DFT results

According to DFT (PBEsol), Co4Pt5Cu (P4/mmm) (+1% biaxial strain parallel to (001)) has a calculated band gap of 0.00 eV. According to M06-SX, HfRh6Sn (P4/mmm) has a calculated band gap of 0.00 eV. At the Hartree-Fock level, Ga4AlN2As3 (Imm2) shows a calculated band gap of 7.18 eV. At the HSE06 hybrid DFT level, ordered Li4Sn0.5Ge0.5O4 (Amm2) shows a calculated band gap of 5.12 eV. According to HSE12, Hf3ZrFe8 (R3m) has a calculated band gap of 0.00 eV. According to HSE06 hybrid DFT, Zr2NbSn2Se10 (P3m1) has a calculated band gap of 0.00 eV. At the HSE06 hybrid DFT level, manganese monoxide (Cm) (6 GPa) shows a calculated band gap of 1.92 eV. As measured, MnO (Fm-3m) at ambient pressure has a band gap of 4.13 eV (powder, UV-vis spectroscopy). According to AM05, Cd3MnTe4 (R3m) has a calculated band gap of 0.53 eV. At the r²SCAN+rVV10 level, C10H4Cl5NO2S (P-1) (-2% axial strain in the [001] direction) shows a calculated band gap of 2.33 eV. According to DFT-LDA, ordered In0.75Ga0.25Sb (P4/mmm) has a calculated band gap of 0.00 eV. At the HSE06@PBE level, InAlS3 (R3c) (+2% biaxial strain in the (0001) plane) shows a calculated band gap of 2.38 eV. According to HSE06 hybrid DFT, Al4B2N2As3P (P1) has a calculated band gap of 0.88 eV. According to DFT-LDA, ordered Cd0.25Hg0.75S (P-43m) (-3% biaxial strain parallel to (110)) has a calculated band gap of 0.00 eV. According to DFT-LDA, Nb2MnPd9 (P4/mmm) has a calculated band gap of 0.00 eV. According to DFT (PBEsol), Zr5MnSb3 (P63/mcm) (spins ferromagnetic) has a calculated band gap of 0.00 eV. According to HSE06 hybrid DFT, ordered Na0.5Li0.5NbTe2 (P-3m1) (using the NaLiNb2Se4 cell parameters) has a calculated band gap of 0.86 eV. According to HSE06 hybrid DFT, LuAlC (Cmcm) (on the lattice of YAlC) has a calculated band gap of 0.00 eV. According to DSH, YMgAsO (P4/nmm) has a calculated band gap of 1.85 eV. According to HSE06 hybrid DFT, NaLaRuH6 (F-43m) has a calculated band gap of 3.72 eV. According to TASK, HfWSe4 (P2/m) (+2.25% biaxial strain in the (001) plane, other dimensions held) has a calculated band gap of 0.00 eV. At the DFT (PBEsol) level, ordered RhPdSb0.5As0.5 (P4mm) (-2% axial strain in the [110] direction) shows a calculated band gap of 0.00 eV. According to HSE06 hybrid DFT, tausonite (strontium titanium oxide) (-1.2% biaxial strain parallel to (111)) has a calculated band gap of 3.35 eV. In experiments on unstrained SrTiO3 (perovskite, Pm-3m), the band gap is 3.3 eV. At the GW (G0W0 from r²SCAN) level, ordered HgTe0.5S0.5 (P1) (+2.4% axial strain in the [100] direction) shows a calculated band gap of 1.39 eV. At the r2SCAN meta-GGA level, MgSc2N (P63/mmc) (-3% biaxial strain in the (0001) plane) shows a calculated band gap of 0.00 eV. According to DD-r²SCANH, C6H6N2O2Te (P-1) (-1% biaxial strain parallel to (001)) has a calculated band gap of 4.13 eV. According to B1WC, chalcopyrite silver aluminum disulfide has a calculated band gap of 3.02 eV. When AgAlS2 (I-42d) is measured, the band gap is 3.13 eV (chalcopyrite). According to HSE12s, Sc4Co2Sn5 (C2/m) has a calculated band gap of 0.00 eV. At the HSE06 hybrid DFT level, NbSn2Se2Te4 (P3m1) shows a calculated band gap of 0.00 eV. At the DFT (PBEsol) level, Ca2Ir4InGe3 (P-4m2) (-3.6% uniaxial strain along [001], other dimensions held) shows a calculated band gap of 0.00 eV. According to BEEF-vdW, CH5NS2 (Pc) (at 4 GPa) has a calculated band gap of 1.44 eV. At the HISS level, Co5Ni3Pt2 (Amm2) shows a calculated band gap of 0.00 eV. At the HSE06 hybrid DFT level, Li2ZnGeS2Se2 (Fmm2) shows a calculated band gap of 2.40 eV.